First-principles data

[SevenNet-0 (machine-learned potential)] Li4In2GaAs (R-3m): average volume per atom = 18.0 A^3/atom
[GGA-PBEsol] AlB2-type YB2, +1.5% [1-100] uniaxial strain: average volume per atom = 11.9 A^3/atom [lab value: unstrained YB2 (P6/mmm): volume = 11.98 Å³/atom (diffraction)]
[AM05] wurtzite CdTe (#186): average volume per atom = 35.2 A^3/atom [lab value: CdTe (F-43m): volume = 34.01 Å³/atom (diffraction)]
[GGA-PBEsol] vacancy-ordered double perovskite Cs2PtI6: average volume per atom = 39.9 A^3/atom [lab value: volume = 38.59 Å³/atom (diffraction)]
[GGA-PBEsol] Ti (#225): average volume per atom = 16.6 A^3/atom [lab value: Ti (P63/mmc): volume = 17.66 Å³/atom (diffraction)]
[GGA-PBE] Sn2ZnTe3 (#164): average volume per atom = 29.7 A^3/atom
[GGA-PBEsol] InGaSeTe (#8), -1% equibiaxial strain in (100): average volume per atom = 24.3 A^3/atom
[GGA-PBEsol] SiO2 (P3221), at 9 GPa: average volume per atom = 10.8 A^3/atom [lab value: SiO2 (P3121) at ambient pressure: volume = 12.62 Å³/atom (diffraction)]
[GGA-PBEsol] Sc2AlGaP4 (#156): average volume per atom = 22.9 A^3/atom
[PBE+D3(BJ)] TaPtTe4 (#10): average volume per atom = 26.0 A^3/atom
[rev-vdW-DF2] FeNiCl4 (C2/m), +1.6% uniaxial strain along [010]: average volume per atom = 20.2 A^3/atom
[MACE-MPA-0 (machine-learned potential)] Ni3Cu3Sn2 (#160), at a pressure of 3 GPa: average volume per atom = 13.3 A^3/atom